{"compound": "BaCl6Si", "space_group": "Fm-3m, no. 225", "method": "r²SCAN", "mean electronic relative permittivity": 2.442, "long-wavelength refractive index (mean over directions)": 1.563, "birefringence (extraordinary less ordinary index)": 0.000}
{"compound": "Br4NaTl3", "space_group": "Cmmm, no. 65", "system": "+3% uniaxial strain along [010], other dimensions held", "method": "r²SCAN", "lowest optical phonon at the zone centre (negative if imaginary) [cm⁻¹]": 17.35, "mean electronic relative permittivity": 4.012, "long-wavelength refractive index (mean over directions)": 2.003}
{"compound": "Mg2Nb2Se7", "space_group": "C2/m", "method": "HSE06", "formation energy [eV/atom]": -0.81}
{"compound": "PtSi", "space_group": "Cmcm, no. 63", "method": "optB88-vdW", "volume [Å³/atom]": 16.4, "experiment": "PtSi (Pnma): volume 14.79 Å³/atom (diffraction)"}